Calculated properties

Co3Sc2Zr (P-3m1)
functional: r2SCAN with spin–orbit coupling
MCA constant: 0.050 MJ/m³
anisotropy energy E_ani: 0.0098 meV per magnetic atom
spin magnetization: 0.17 T

La2Na3S6Ti (C2/m)
functional: r2SCAN
electron effective mass for density of states calculations: 3.8 m_e
conduction band effective density of states Nc at 300 K: 1.9e+20 cm⁻³
E(next same-spin CB) − E(lowest CB): 0.02 eV
effective mass (holes): 15 m_e
hole DOS effective mass: 15 m_e
NV (300 K): 1.5e+21 cm⁻³

CaBiSbO6 (P-31c), 121Sb Mössbauer spectrum
functional: r2SCAN
Sb isomer shift relative to InSb: 7.90 mm/s
electric quadrupole interaction parameter eQV_zz for antimony: -1.78 mm/s
Vzz(Sb): 4.07 ×10²¹ V/m²
antimony electric field gradient (EFG) asymmetry parameter: 0.00

CsLaNb2O7 (P4/mmm)
functional: HSE06
calculated band gap Eg: 3.07 eV

Cr2KLaO8 (P21/c)
functional: r2SCAN
atomic volume: 15.0 A^3/atom
measured: volume 15.01 Å³/atom (diffraction)

F6MnTlV (C2)
functional: r2SCAN+U
effective mass of electrons: 36.00 m_e

Ba2FeO6Sn (Fm-3m)
functional: r2SCAN+U
on-site magnetic moment m_Fe: 3.66 μ_B

CrMgS4V (Imma)
functional: r2SCAN
NV (300 K): 1.3e+20 cm⁻³
valence-band separation Ev1 − Ev2 within the VBM spin channel: 0.07 eV
magnitude of the VBM offset between spin channels: 0.75 eV

Rb3Tl2O4 (C2/c)
functional: r2SCAN
nearest-neighbour bond length d(Tl–O): 2.22 Å
nearest-neighbour bond length d(Rb–O): 2.84 Å

Ca3Fe3O14SbSi2 (P321)
functional: r2SCAN+U shifted to the HSE06 gap
photon energy hν at the 1 per micron onset of direct absorption: 4.29 eV
calculated absorption onset relative to the band gap: 0.22 eV
photon energy hν at the 10 per micron onset of direct absorption: 4.72 eV
direct contribution to the absorption coefficient at 589 nm: 0.00 per μm
ideal solar cell efficiency for a 0.5 μm thick absorber with direct absorption only: 0.0 %

Ag5Ga (C2/m)
functional: r2SCAN
C44: 44.1 GPa
C55: 19.6 GPa
C66: 38.1 GPa
C15: 14.1 GPa
C25: 3.1 GPa
C35: -16.3 GPa

Ge2PdY (Immm)
functional: r2SCAN
calculated band gap Eg: 0.00 eV

BiIn2Se4 (I4/m)
functional: r2SCAN+rVV10 shifted to the HSE06 gap
calculated absorption onset relative to the band gap: 0.21 eV
photon energy hν at the 10 per micron onset of direct absorption: 2.69 eV
direct contribution to the absorption coefficient at 589 nm: 2.2 per μm
ideal solar cell efficiency for a 0.5 μm thick absorber with direct absorption only: 22.7 %

AgGa2Ir2 (P4/mbm)
functional: r2SCAN
shear modulus: 53.2 GPa
Young's modulus (Y): 146 GPa
Poisson ratio: 0.37
theoretical density: 13.8 g/cc
bulk modulus (K): 193 GPa
universal elastic anisotropy (AU): 0.79

MnSe3O9 (Cc)
functional: r2SCAN+U shifted to the HSE06 gap
RI at 589 nm (vibration direction 9° from a): 1.82
index of refraction at 589 nm for light polarized 31° from the c-axis: 1.88
n(589 nm) at 16° from the b axis: 1.88

LiMnIO6 (P312)
functional: r2SCAN
Mn-site μ_spin magnitude (incl. SOC): 2.47 μ_B

ordered Zr0.5Ti0.5S2 (P-3m1)
functional: r2SCAN+rVV10
C11: 146 GPa
C12: 29.9 GPa
C13: 9.0 GPa
C33: 39.7 GPa
C44: 11.7 GPa
C14: -3.0 GPa

AlCuNi2 (Fm-3m)
functional: r2SCAN
real part of the dielectric function at 633 nm: -6.8
imaginary part of the relative permittivity at 633 nm: 14

MgSc2YZn4 (R-3m)
functional: r2SCAN
remark: metallic, and in good metals electrons carry most of the heat
ratio of bulk to shear moduli (K/G): 2.07
longitudinal wave speed cL: 4.81 km/s
speed of sound (transverse waves): 2.61 km/s
average elastic wave velocity vm: 2.91 km/s
Debye temperature θD: 323 K
amorphous limit of the lattice thermal conductivity: 0.78 W m-1 K-1

B6Ir11Zn6 (Pmmm)
functional: r2SCAN
calculated band gap Eg: 0.00 eV

InPd5Si (P4/mmm)
functional: r2SCAN
ρ × λ (worst axis): 15.5 ×10⁻¹⁶ Ω m²

SrPd2Al (Pmmn)
functional: r2SCAN
atomic volume: 22.1 A^3/atom

C3OSc8Se4 (R-3m)
functional: r2SCAN
interband part of Im ε(ω) at a photon energy of 0.5 eV: 3.7
interband part of Im ε(ω) at a photon energy of 0.75 eV: 1.2
interband part of Im ε(ω) at a photon energy of 1 eV: 0.60
interband part of Im ε(ω) at a photon energy of 1.25 eV: 0.62
interband part of Im ε(ω) at a photon energy of 1.5 eV: 1.6
interband part of Im ε(ω) at a photon energy of 2 eV: 5.3

Cu3Pt4O12 (Im-3)
functional: HSE06
calculated band gap Eg: 0.00 eV